Simulation summary

In experiments on Y2S3 (P21/m), the volume is 23.57 Å³/atom (293 K, diffraction). optB88-vdW predicts that Y₂S₃ (space group No. 15) has a volume of 25 Å^3/atom.
MACE-MPA-0 (machine-learned potential) predicts that InBiS₂ (space group No. 12) has a volume of 27 Å^3/atom.